Formula & Space group & System & observed & Theory & Remark & Result \\
\hline
Ba2ZnN2 & #139 & - & a = 4.152, c = 13.055 Å (diffraction) & GGA-PBEsol & - & crystal density 5.610 g/cm³; avg. NN distance rNN 2.130 Å; lattice parameter along the a axis 4.123 Å; lattice constant c 12.81 Å; average nearest-neighbor distance at the 5-coordinate Ba site 2.855 Å \\
Ta5Hf3C8 & #166 & - & - & MACE-MPA-0 (machine-learned potential) & - & cell volume per atom 12 Å^3/atom \\
lithium thiogallate (LiGaS2) & #4 & - & - & GGA-PBEsol & doubtful & harmonic mean of the directional hole effective masses 0.908 m_0 \\
Ca2ZnCl6 & - & 2D sheet & - & GGA-PBE & - & avg. NN distance rNN 2.602 Å; thickness t measured between outermost atomic centres 2.946 Å; lattice parameter along the a axis 3.949 Å; lattice constant b 20.44 Å; average nearest-neighbor distance at the 6-coordinate Ca site 2.746 Å \\
lead indium niobate (Pb2InNbO6) & #123 & - & - & MACE-MPA-0 (machine-learned potential) & - & cell volume per atom 14 Å^3/atom \\
Hf2Sn3O10 & #166 & - & - & RPBE & - & calculated bandgap 0.7 eV \\
ordered In0.25Al0.75Sb & #115 & lattice fixed to that of GaAl3Sb4 & - & GGA-PBE & - & calculated direct gap Eg,dir 1.063 eV \\
TiIrAl2 & #139 & - & - & r²SCAN+rVV10 & - & net magnetization 0.3 μB per atom \\